Crystal; Space group; Method; Result; measured
SrTa2V2O11; Cm, #8; HSE06 hybrid DFT; calculated smallest direct gap 4.22 eV; -
Na2O2; P-62m, #189; r2SCAN meta-GGA; calculated smallest direct gap 2.93 eV; -
MgGe2O4; P2/m, #10; HSE06 hybrid DFT; calculated smallest direct gap 3.55 eV; -
Na4BaAsP; R3m, #160; HSE06 hybrid DFT; calculated smallest direct gap 1.45 eV; -
Na3VS4; P-421c, #114; r2SCAN+rVV10; calculated smallest direct gap 1.27 eV; -
Ca3Mg3Te2O12; R3, #146; HSE06 hybrid DFT; "calculated smallest direct gap 5.00 eV; calculated band gap with SOC 4.78 eV"; -
double perovskite Ba2YSbO6; -; r2SCAN meta-GGA; calculated smallest direct gap 4.76 eV; -
Ag2HgI4; P-4m2, #115; HSE06 hybrid DFT; calculated smallest direct gap 2.05 eV; Ag2HgI4 (I-4): band gap = 2.45 eV (nanostructure, diffuse reflectance)